DFT results

crystal; space group; system; method; remark; result; observed
Ag₄In₇Bi; Amm2; Cd-for-In substitution (Cd_In) (site 2 of 5), 14.3% Cd doping; PW91; doubtful; average DOS within approximately ±0.4 eV of the Fermi level 0.374 states/eV per atom; -
MgGe₂Br₆; P-3m1; Sb-for-Ge substitution (Sb_Ge), on 1 of 8 sublattice sites; LDA; doubtful: the moment doesn't fit the electron count, so bands are partly filled on this k-mesh; "total spin moment per cell 0.563 μ_B; largest local spin magnetic moment μ_spin 0.161 μ_B"; -
InGa₂PAs₂; Imm2; -; r2SCAN; -; volume per atom 24 Å3/atom; -
ordered KBr₀.₂₅Cl₀.₇₅; Im-3m; -; revPBE; -; calculated energy band gap 5.1 eV; -
Mn₂V₂O₇; C2/m; -; LDA; -; "Hill shear modulus 47.46 GPa; aggregate Young's modulus Y (VRH) 128.1 GPa; largest local spin magnetic moment μ_spin 3.518 μ_B; Poisson's ratio from the Hill-averaged bulk and shear moduli 0.349; longitudinal acoustic velocity (polycrystalline average) 6.951 km/s; transverse wave speed cT in a polycrystalline solid 3.346 km/s"; Mn2V2O7 (alpha, triclinic, P-1): ordered moment 5.19 μB (single crystal, for Mn, 4 K, single-crystal neutron diffraction refinement)
Fe₂CoNiB₂; Fmm2; -; PBEsol; -; "average DOS within approximately ±0.2 eV of the Fermi level 0.947 states/eV per atom; spin polarization near the Fermi level -37.72 %; largest local spin magnetic moment μ_spin 1.859 μ_B"; -
ordered Ga₀.₅Al₁.₅O₃; R3; Sn-for-Al substitution (Sn_Al) (site 1 of 3), on 1 of 12 sublattice sites; PBEsol; -; "total spin moment per cell 0.924 μ_B; largest local spin magnetic moment μ_spin 0.308 μ_B"; -
Bi3SbTe6; P1; -; RPBE+D3; -; "calculated largest energy gap near the Fermi level 0.423 eV; calculated highest occupied to lowest unoccupied eigenvalue gap 0.423 eV"; -
TiMoN2; P-3m1; -; PBE; doubtful; average DOS within approximately ±0.2 eV of the Fermi level 0.274 states/eV per atom; -
Al2PAs; R3m; In substituting for Al (next to 1 As and 3 P), 1 in 14; r2SCAN; -; "cell parameter a 3.961 Å; length of lattice vector c 19.40 Å; doped-site bond distance d_avg, averaged over the 4 nearest neighbours 2.566 Å; change in cell volume per atom 1.545 %"; -
Sn3SiGe4; P3m1; neutral Sn vacancy (site 3 of 3), 32-atom cell, from the pure elements; PBE; -; E_f 2.2 eV; -
SrCaN; P2/m; (110)-oriented surface, d_slab = 12.6 Å; r2SCAN; -; WF 2.2 eV; -
YSeH; P-6m2; (11-20)-oriented surface, d_slab = 3.8 Å; LAK; doubtful: it includes the strain energy of another functional's geometry; surface energy 0.8 J/m²; -
delafossite PtCoO₂; -; (11-20)-oriented surface, d_slab = 4.3 Å; r2SCAN+rVV10; doubtful: it includes the strain energy of another functional's geometry; surface energy 2.3 J/m²; -
In₆Te₃SeS₂; -; two-dimensional (2D) nanosheet; r2SCAN; doubtful; electron affinity 4.1 eV; -
NbVW₂S₇Se; Pm; -; r2SCAN; doubtful; average DOS within approximately ±0.4 eV of the Fermi level 0.437 states/eV per atom; -
chalcopyrite In₀.₅Ga₀.₅P; I-42d; -; PBEsol; -; "cell parameter a 5.663 Å; length of lattice vector c 11.23 Å; mass per unit volume 4.544 g cm⁻³; mean nearest-neighbour distance 2.405 Å; minimum nearest-neighbour distance 2.362 Å"; -
Mo₃CP₂; R32; (10-10)-oriented surface, d_slab = 9.4 Å; PBEsol; -; average DOS within approximately ±0.2 eV of the Fermi level 0.533 states/eV per atom; -
ordered Mo₀.₅W₀.₅S₂; -; neutral S antisite on the W site (S_W) in a sheet, supercell size: 36 atoms, reference: pure elements; PBE; doubtful: it includes the strain energy of another functional's geometry; E_f 6.4 eV; -
ordered Ge₀.₅Si₀.₅O₂; I4₁md; -; PBE; -; "cell parameter a 6.168 Å; length of lattice vector c 5.605 Å; mass per unit volume 5.131 g cm⁻³; mean nearest-neighbour distance 1.799 Å; minimum nearest-neighbour distance 1.774 Å"; -
beta-Ge₃N₄; -; (0001)-oriented surface, d_slab = 6.2 Å; WC; -; electron affinity 5.2 eV; -
FeB-type TiSi; Pnma; (010) surface, 7.2 Å film; PBE; doubtful: it includes the strain energy of another functional's geometry; surface energy 1.9 J/m²; -
Mg3RuC4; Immm; -; PBEsol; -; volume per atom 11 Å3/atom; -
Mg2ZnO3; C2/m; (001) surface, 17.0 Å film; PBEsol; -; surface energy 1.4 J/m²; -
Bi₂ScSbSe₂Te₄; Pm; -; HSE06; -; calculated energy band gap 0.9 eV; -
L12 PdCu₃; Pm-3m; (111)-oriented surface, d_slab = 4.3 Å; WC; -; average DOS within approximately ±0.2 eV of the Fermi level 0.445 states/eV per atom; -
GaAlNP; R3m; -; PBE; -; volume per atom 16 Å3/atom; -
Pb₂Sn₂S₃Se₃; C2/m; two-dimensional (2D) nanosheet, 2 layers thick; LDA; doubtful: the average over energy may be far from the value at the Fermi level itself, and can even change the other way; average DOS within approximately ±0.2 eV of the Fermi level 0.521 states/eV per atom; -
ordered SnS₀.₂₅Se₁.₇₅; Pm; -; HSE06; -; calculated Eg^dir 1.205 eV; -
V₃Cr; Fm-3m; -; PBEsol; -; volume per atom 12 Å3/atom; -
ordered Sn₀.₅Ge₀.₅O₂; Cmmm; -; LDA; -; bulk modulus B 218 GPa; -
β-NaS; -; Br-for-S substitution (Br_S), on 1 of 16 sublattice sites; PBE; -; "cell parameter a 4.507 Å; length of lattice vector c 10.59 Å; mean nearest-neighbor distance dNN of the dopant site 2.912 Å; change in cell volume per atom 2.162 %"; -